r2SCAN gives Ta2Re in P-3m1 an average volume per atom of 16.7 Å3/atom. HSEsol gives CdSnP2 chalcopyrite an average volume per atom of 24.8 Å3/atom. HSE06 gives Sc3AsTe3 in I4132 an average volume per atom of 26.8 Å3/atom. r2SCAN+U gives Pb2Ti4O9F2 in C2/m an average volume per atom of 12.5 Å3/atom. r2SCAN predicts that Sc7C5 in C2/m has an average volume per atom of 14.2 Å3/atom. r2SCAN predicts that Ta3Be2 in P4/mbm has an average volume per atom of 14.1 Å3/atom. In experiments on La2Ti2O7 (P21), the volume is 12.65 Å³/atom (diffraction). r2SCAN+rVV10 gives orthorhombic La2Ti2O7 in Cmc21 an average volume per atom of 12.5 Å3/atom. HSE06 predicts that TiV2O7 in Pa-3 has an average volume per atom of 15.6 Å3/atom. r2SCAN+rVV10 predicts that Li5Sr2Al5 in P-6m2 has an average volume per atom of 21.7 Å3/atom. r2SCAN gives Mo3CoB3 in Cmcm an average volume per atom of 10.2 Å3/atom. r2SCAN+rVV10 gives La3NiPd in C2/m an average volume per atom of 26.6 Å3/atom. r2SCAN gives CsInS2 in C2/c an average volume per atom of 32.4 Å3/atom.